DFT results

We ran LDA on PbTe in P6₃/mmc and found that its volume per atom is 40.8 A^3/atom. Experiment gives PbTe (Fm-3m) a volume of 33.36 Å³/atom (120 K, diffraction). When ordered In₀.₅Ga₀.₅N in R3m (biaxial ε_∥ = -3.6%, (0001) plane) is calculated with GFN1-xTB (tight binding), the volume per atom is 14.3 A^3/atom.